DFT results

Formula, Symmetry, System, Theory, Result, experiment
monoclinic Zr4GeSb7, Pm, "neutral Sb self-interstitial (Sb_i), 24-atom host supercell, chemical potentials taken from the elemental phases", r2SCAN, defect formation energy 5.6 eV, -
rhombohedral NaSr3SbO6, R-3c, -, PBE, V/N 15 Å³/atom, -
rhombohedral TlGaTeS, R3m, "two-dimensional structure, 4-layer", PBE+D3(BJ), cleavage energy Ecl 0.3 J/m², -
YTaO4, P21, -, PBEsol, V/N 12 Å³/atom, YTaO4 (P2/c): volume 12.21 Å³/atom (diffraction)